Calculated properties

[GGA-PBEsol] CoNi3Cu2 (P3m1), (11-20) face, film thickness 3.7 Å: density of states N(E) averaged over approximately E_F ± 0.2 eV = 1.300 states/eV per atom, spin polarisation in the vicinity of the Fermi level = -69.76 %, maximum local spin moment = 1.953 Bohr magnetons
[PET-OMAD-S (machine-learned potential)] Sr4Au6AlGa (Fmm2): average volume per atom = 24.5 Å³ per atom
[optPBE-vdW] MgAu5Al2 (Cmmm): density of states N(E) averaged over approximately E_F ± 0.4 eV = 0.257 states/eV per atom, highest phonon frequency at q = 0 for the cell used in the calculation = 264.8 cm^-1
[GGA-PBEsol] Fe2PtPd (P4/mmm): lowest optical phonon frequency at Γ (imaginary shown as negative) = 60.88 cm^-1
[MEAM (force field)] NiPt (P3m1): average volume per atom = 13.2 Å³ per atom
[r2SCAN+D3(BJ)-ATM] Zr7C2N5 (P-1), V_Zr^{0} (next to 6 N), 28 atoms per supercell: density of states N(E) averaged over approximately E_F ± 0.4 eV = 0.217 states/eV per atom
[GGA-PBEsol] SmBi2O4Br (P4/mmm): a-axis lattice constant = 3.891 angstrom, cell length c = 9.162 angstrom [observed: a = 3.908, c = 9.194 Å (diffraction)]
[HSE06] YSeO3F (P2_1/m), (010) face, film thickness 3.5 Å: computed energy gap = 4.96 eV
[MACE-MPA-0 (machine-learned potential)] Sr2ScBiO6 (R-3): average volume per atom = 14.3 Å³ per atom
[GGA-PBEsol] barium iridium trioxide (P6_3mc): enthalpy of formation = -1.70 eV atom⁻¹
[HSE06] AgZnInTe3 (Cm), (010) surface, 6.7 Å film: computed energy gap = 1.75 eV
[MGGAC] Ti5GaSi2 (I4/mcm): density of states N(E) averaged over approximately E_F ± 0.4 eV = 1.026 states/eV per atom